Benchmark for Mn2VGa (Fm-3m)

Volume: calculated: PET-OMat-S (machine-learned potential) 12.38 Å³/atom; r2SCAN meta-GGA 13.85 Å³/atom; DFT (PBE) 12.29 Å³/atom; SevenNet-0 (machine-learned potential) 12.35 Å³/atom | experiment: 14.15 Å³/atom (diffraction)
Net moment: calculated: DFT (PBE) 0.492 μB/atom; DFT (PBEsol) 0.485 μB/atom; r2SCAN meta-GGA 1.11 μB/atom | experiment: 0.47 μB/atom (at 5 K, on a polycrystal); 0.45 μB (saturation moment per atom, polycrystal, 5 K, SQUID VSM magnetisation); 0.415 μB (saturation moment per atom, L2_1)